Calculated properties

formula & space group & system & method & remark & result & experimental value \\
\hline
ordered ScSb$_{0.5}$As$_{0.5}$ & R$\bar{3}$m & - & r²SCAN & - & bulk modulus 80 GPa & - \\
B20 nickel monosilicide & P2$_1$3 & -3% biaxial strain parallel to (001) & r²SCAN & - & lowest optical phonon at the zone centre (negative if imaginary) 95.01 cm⁻¹ & - \\
Cr$_3$WSb$_8$ & P422 & -1.2% biaxial strain parallel to (110) & GGA-PBEsol & - & net magnetic moment 0.55 μB per atom & - \\
V2Se5 & P21/m & - & rVV10 & - & volume 23.8 Å³ per atom & - \\
Ti$_5$Ag$_3$ & P$\bar{4}$m2 & - & WC & - & net magnetic moment 0.19 μB per atom & - \\
Zr$_2$Zn$_2$GaSn & P$\bar{6}$m2 & - & WC & - & density of states within about 0.2 eV of the Fermi level 0.311 states/eV per atom & - \\
La$_6$Te$_4$SO & C2/m & - & HSE & - & calculated band gap 0.00 eV & - \\
Hg$_3$CdSeTe$_3$ & Pmm2 & using the Hg$_3$ZnSeTe$_3$ cell parameters & r²SCAN & - & mean distance to the nearest neighbour 2.716 Å; mean distance from the Cd site to its 4 nearest neighbours 2.778 Å & - \\
In$_2$STe$_2$ & Cm & - & r²SCAN & - & volume 34.1 Å³ per atom & - \\
Al5P2AsSb2 & R3m & on the lattice of Ga5P2AsSb2 & MACE-MPA-0 (machine-learned potential) & - & lowest optical phonon at the zone centre (negative if imaginary) 44.97 cm⁻¹ & - \\
L12 Pd3Sn & Pm-3m & - & HISS & - & volume 15.9 Å³ per atom & volume 15.71 Å³/atom (diffraction) \\
In$_3$Al$_3$As$_2$Sb$_4$ & P3m1 & - & GGA-PBEsol & without LO-TO splitting & highest zone-center phonon frequency 345 cm⁻¹ & - \\
ZnCd$_3$S$_2$Te$_2$ & Cm & - & r²SCAN & - & formation energy -0.67 eV per atom & - \\
ZnHg$_4$SSe$_4$ & Imm2 & using the ZnCd$_4$SSe$_4$ cell parameters & LDA+U & - & calculated band gap 0.00 eV & - \\
ordered BeTe$_{0.5}$S$_{0.5}$ & P2/m & - & LDA (VWN) & doubtful: it includes the strain energy of another functional's geometry & energy of mixing from BeTe and BeS in the R-3m structure 36.07 meV/atom & - \\
Ti$_4$Al$_3$ & P6/mmm & - & PET-MAD-S 1.6 (machine-learned potential) & - & volume 16.2 Å³ per atom & - \\